Benchmark for C6H4ClNO3 (P21/c)

Volume. Calculations give 10.43 Å³/atom with r2SCAN+rVV10. In the lab it is 11.22 Å³/atom (293 K, diffraction).